{"formula": "SnSi3C4", "sg": "No. 38", "case": "+1.6% uniaxial strain parallel to [100]", "xc": "DFT (r2SCAN)", "hole effective mass (harmonic mean over directions) [m0]": 0.448, "energy relative to the unstrained structure [meV per atom]": 3.492, "tension-positive uniaxial stress [GPa]": 6.013}
{"formula": "hexagonal close-packed nickel", "case": "+3% biaxial strain parallel to (0001)", "observed": "unstrained Ni (Fm-3m): ordered moment 0.62 μB (for Ni, neutron scattering)", "xc": "rSCAN", "density of states within about 0.2 eV of the Fermi energy [states/eV per atom]": 1.972, "spin polarization P close to the Fermi level [%]": -85.90, "largest atomic spin magnetic moment [μB]": 0.735}
{"formula": "CdHgBr4", "case": "2D sheet, +3.2% in-plane uniaxial strain perpendicular to the shortest lattice vector, other dimensions fixed", "xc": "PBE+D3(BJ)", "CBM depth below vacuum [eV]": 5.01}
{"formula": "Co3Ni4Ag", "sg": "P2/m", "xc": "SevenNet-0 (machine-learned potential)", "remark": "without LO-TO splitting", "maximum zone-center phonon frequency (no LO-TO splitting) [cm^-1]": 257}
{"formula": "La4Y2O9", "sg": "No. 12", "xc": "RPBE", "theoretical electronic band gap [eV]": 3.96}
{"formula": "PdFe2", "sg": "Immm", "xc": "EAM (force field)", "remark": "doubtful: it relaxed to a cell whose proportions differ from the given one's by over 8%; without LO-TO splitting", "maximum zone-center phonon frequency (no LO-TO splitting) [cm^-1]": 262}
{"formula": "NbTa5", "sg": "Cmmm", "xc": "DFT (LDA)", "density [g/cm³]": 15.98, "average nearest-neighbor distance ⟨d_NN⟩ [Å]": 2.815, "cell parameter a [Å]": 3.257, "b lattice parameter [Å]": 13.82, "c [Å]": 4.605, "Ta-site bond length averaged over the 8 nearest neighbours [Å]": 2.821}
{"formula": "GeSi2O6", "sg": "No. 5", "case": "under biaxial strain of +1% in the (001) plane, other dimensions fixed", "xc": "CHGNet 0.3.0+D3(BJ) (machine-learned potential)", "energy relative to the unstrained structure [meV per atom]": 0.638, "avg. in-plane stress (+ = tension) [GPa]": 0.763}
{"formula": "trigonal barium silicide", "xc": "rSCAN", "remark": "doubtful: it includes the strain energy of another functional's geometry", "E − E(Pnma) [meV per atom]": 27.82}
{"formula": "half-Heusler ScNiBi", "xc": "DFT (r2SCAN)", "cell volume per atom [Å3/atom]": 20.0}
{"formula": "HfNb7N8", "sg": "No. 10", "xc": "DFT-PBEsol", "density [g/cm³]": 9.221, "average nearest-neighbor distance ⟨d_NN⟩ [Å]": 2.163, "cell parameter a [Å]": 5.399, "b lattice parameter [Å]": 3.096, "c [Å]": 10.29, "lattice angle β of the conventional cell [deg]": 99.72}
{"formula": "In5P4As", "sg": "No. 160", "xc": "SevenNet-l3i5+D3(BJ) (machine-learned potential)", "ΔE_f [eV per atom]": -0.17}
{"formula": "Mo4S7Se", "sg": "No. 156", "xc": "MACE-MPA-0+D3(BJ) (machine-learned potential)", "ΔE_f [eV per atom]": -0.95}
{"formula": "PtSe", "sg": "Fm-3m", "xc": "DFT-PBE", "theoretical electronic band gap [eV]": 0.00}
{"formula": "rutile magnesium difluoride", "case": "uniaxial strain ∥ [110]: +1.6%, transverse dimensions constant", "xc": "PBEsol+D3", "hole effective mass (harmonic mean over directions) [m0]": 2.953, "energy relative to the unstrained structure [meV per atom]": 1.364, "tension-positive uniaxial stress [GPa]": 3.226}
{"formula": "Ta3NbO10", "sg": "Amm2", "case": "-1.2% biaxial strain in the (001) plane", "xc": "DFT-PBEsol", "remark": "doubtful", "hole effective mass (harmonic mean over directions) [m0]": 6.509}